DFT results

| formula | system | functional | cell volume per atom [Å^3/atom] | lab value |
|---|---|---|---|---|
| A15 GaNb3 | - | r2SCAN meta-GGA | 17.2 | volume 17.21 Å³/atom (diffraction) |
| rock-salt LaS | P = 0.5 GPa | GGA-PBEsol | 24.3 | LaS (Fm-3m) at ambient pressure: volume 25.08 Å³/atom (diffraction) |
| CaF2-type NiSi2 | P = 2 GPa | PET-OMAD-S (machine-learned potential) | 12.9 | NiSi2 (Fm-3m) at ambient pressure: volume 13.17 Å³/atom (diffraction) |
| tetragonal LaC2 | +2.4% (001) biaxial strain | r2SCAN meta-GGA | 17.9 | unstrained LaC2 (I4/mmm): volume 16.95 Å³/atom (diffraction) |